DFT results

In experiments on Mg2TiO4 (Fd-3m), the formation enthalpy is -2164 kJ/mol (298 K). At the DFT-PBEsol level, Mg$_{2}$TiO$_{4}$ (C2/m) shows a formation energy of -2.9 eV per atom. At the DFT-HSE06 level, InNbO$_{4}$ (F$\bar{4}$3m) shows a formation energy of -2.2 eV per atom. At the DFT-r2SCAN level, ScZr$_{2}$ZnCu$_{2}$Al$_{3}$ (Amm2) shows a formation energy of -0.4 eV per atom. According to MACE-MPA-0 (machine-learned potential), Mg2Zn3O5 (I4/mmm) has a formation energy of -2.0 eV per atom. At the AM05 level, ScTa$_{3}$Ag$_{4}$ (I4mm) (remark: doubtful: it includes the strain energy of another functional's geometry) shows a formation energy of 0.2 eV per atom. At the SOGGA level, K$_{2}$AcLaTe$_{4}$ (P2/m) shows a formation energy of -1.4 eV per atom. According to DFT-r2SCAN, BeAg2SiS4 (I-4) has a formation energy of -0.7 eV per atom. According to DFT-r2SCAN, Sr$_{2}$Cu$_{3}$O$_{5}$ (Cmmm) has a formation energy of -1.7 eV per atom. According to DFT-PBEsol, Sc$_{6}$GaN$_{7}$ (Immm) has a formation energy of -1.8 eV per atom. At the DFT-r2SCAN level, AgCuAl2Te4 (I-42m) shows a formation energy of -0.4 eV per atom. According to SCAN+rVV10, LaPd2Ga (R-3m) has a formation energy of -0.9 eV per atom. According to PET-OMAD-S (machine-learned potential), AuCuHgSiS$_{4}$ (I$\bar{4}$) has a formation energy of -0.3 eV per atom. At the SOGGA11 level, SrAlGaSe4 (Ama2) shows a formation energy of -1.1 eV per atom. According to DFT (LDA), Sn$_{3}$GeS$_{8}$ (C2) (remark: doubtful: it relaxed to a cell whose proportions differ from the given one's by over 8%) has a formation energy of -0.4 eV per atom. At the MACE-MPA-0 (machine-learned potential) level, NbNi$_{8}$ (I4/mmm) shows a formation energy of -0.1 eV per atom. At the DFT-HSE06 level, Sr$_{2}$IrGa (R3m) shows a formation energy of -0.5 eV per atom. At the rVV10 level, MgPb$_{2}$S$_{3}$ (Immm) (remark: doubtful: it includes the strain energy of another functional's geometry) shows a formation energy of -0.9 eV per atom. According to MACE-MPA-0 (machine-learned potential), SrAg$_{4}$Sb$_{2}$ (R$\bar{3}$m) has a formation energy of -0.3 eV per atom. According to DFT-HSE06, Li2CuBi (F-43m) (remark: doubtful: it includes the strain energy of another functional's geometry) has a formation energy of -0.4 eV per atom. Measurements on MoTe2 (P21/m) find a formation enthalpy of -84 kJ/mol, or -0.2902 eV/atom (powder, 298.15 K, quoted from O'Hare and Hope). At the r2SCAN+rVV10 level, 1T-MoTe$_{2}$ shows a formation energy of -0.1 eV per atom. At the DFT-PBEsol level, Mg2CdZn2O5 (Imm2) shows a formation energy of -1.8 eV per atom. According to PET-OMAD-S (machine-learned potential), B2PN (I-42d) has a formation energy of -0.5 eV per atom. According to r2SCAN+D3(BJ), AgHg2InSe4 (I-42m) has a formation energy of -0.4 eV per atom. According to DFT-HSE06, RbHg$_{2}$InSe$_{4}$ (I222) has a formation energy of -0.7 eV per atom.